Simulation summary

r2SCAN+rVV10 run on BaBiCuTe3 (P21/m, No. 11) finished: dE_g/dP = 49.9 meV/GPa, calculated derivative of the band gap with respect to ln V = -1.76 eV, calculated V(∂Eg^dir/∂V) = -1.96 eV, bulk modulus = 35.2 GPa
r²SCAN run on LiO4PSr (P61, No. 169) finished: dE_g/dP = 74.2 meV/GPa, calculated derivative of the band gap with respect to ln V = -5.53 eV, calculated V(∂Eg^dir/∂V) = -5.37 eV, bulk modulus = 74.5 GPa
r²SCAN run on cubic AsB (F-43m, No. 216) finished: dE_g/dP = -7.1 meV/GPa, calculated derivative of the band gap with respect to ln V = 1.00 eV, calculated V(∂Eg^dir/∂V) = -1.13 eV, bulk modulus = 141 GPa [measured: bulk modulus 148 GPa (cubic)]
r2SCAN+U run on MgMn2O12Sb4 (P1, No. 1) finished: dE_g/dP = -13.7 meV/GPa, calculated derivative of the band gap with respect to ln V = 1.23 eV, calculated V(∂Eg^dir/∂V) = 1.18 eV, d(log moment)/d(log volume) = 0.03, bulk modulus = 89.7 GPa
r²SCAN run on AlO3Sm (Pnma, No. 62) (remark: 4f levels left out) finished: dE_g/dP = -24.5 meV/GPa, calculated derivative of the band gap with respect to ln V = 4.84 eV, calculated V(∂Eg^dir/∂V) = 4.85 eV, bulk modulus = 197 GPa [measured: bulk modulus 198 GPa (orthorhombic perovskite, Brillouin scattering)]
r²SCAN run on CuInS2 (Pnma) finished: dE_g/dP = 65.5 meV/GPa, calculated derivative of the band gap with respect to ln V = -5.04 eV, calculated V(∂Eg^dir/∂V) = -5.04 eV, bulk modulus = 76.9 GPa [measured: CuInS2 (chalcopyrite, I-42d): bulk modulus 71.1 GPa]
r²SCAN run on ZnBeS2 (Pmc21) finished: dE_g/dP = -13.6 meV/GPa, calculated derivative of the band gap with respect to ln V = 1.18 eV, bulk modulus = 86.7 GPa
r²SCAN run on orthorhombic LaS2 finished: dE_g/dP = -35.4 meV/GPa, calculated derivative of the band gap with respect to ln V = 2.51 eV, calculated V(∂Eg^dir/∂V) = 3.58 eV, bulk modulus = 70.8 GPa
r2SCAN+rVV10 run on AgInMn2Te4 (I-42m, No. 121) finished: dE_g/dP = -17.5 meV/GPa, calculated derivative of the band gap with respect to ln V = 0.76 eV, d(log moment)/d(log volume) = 0.22, bulk modulus = 43.2 GPa
r²SCAN run on AlGd3S7V (P63, No. 173) finished: dE_g/dP = 11.8 meV/GPa, calculated derivative of the band gap with respect to ln V = -0.77 eV, calculated V(∂Eg^dir/∂V) = -0.82 eV, d(log moment)/d(log volume) = 0.03, bulk modulus = 65.2 GPa
r²SCAN run on Ca3WO6 (P21/c) finished: dE_g/dP = 11.6 meV/GPa, calculated derivative of the band gap with respect to ln V = -1.53 eV, calculated V(∂Eg^dir/∂V) = -0.76 eV, bulk modulus = 131 GPa
r2SCAN+U run on F6FeGa (R-3, No. 148) finished: dE_g/dP = 6.5 meV/GPa, calculated derivative of the band gap with respect to ln V = -0.19 eV, calculated V(∂Eg^dir/∂V) = -0.43 eV, d(log moment)/d(log volume) = -0.01, bulk modulus = 28.6 GPa
r²SCAN run on Zr3Ni4Bi2Sb2 (I-42m) finished: dE_g/dP = 10.0 meV/GPa, calculated derivative of the band gap with respect to ln V = -1.10 eV, calculated V(∂Eg^dir/∂V) = -0.95 eV, bulk modulus = 110 GPa
r²SCAN run on GaKO7P2 (P21/c, No. 14) finished: dE_g/dP = 66.0 meV/GPa, calculated derivative of the band gap with respect to ln V = -4.28 eV, bulk modulus = 64.9 GPa
r2SCAN+rVV10 run on RbAgMgSe2 (Cmme) finished: dE_g/dP = 51.9 meV/GPa, calculated derivative of the band gap with respect to ln V = -1.21 eV, calculated V(∂Eg^dir/∂V) = -1.21 eV, bulk modulus = 23.4 GPa
r2SCAN+rVV10 run on HfSe5Sr2Zn (Cmc21, No. 36) finished: dE_g/dP = -50.5 meV/GPa, calculated derivative of the band gap with respect to ln V = 2.40 eV, calculated V(∂Eg^dir/∂V) = 2.14 eV, bulk modulus = 47.6 GPa